At the PBEsol level, wurtzite MgO (P63mc) shows a volume of 12 Å³/atom. In the lab, MgO (Fm-3m) shows a volume of 9.33 Å³/atom (298 K, diffraction).
At the PET-OMat-S (machine-learned potential) level, ordered Na0.5Li0.5TaO3 (R32) (+4.5% uniaxial strain along [1-100]) shows a volume of 12 Å³/atom.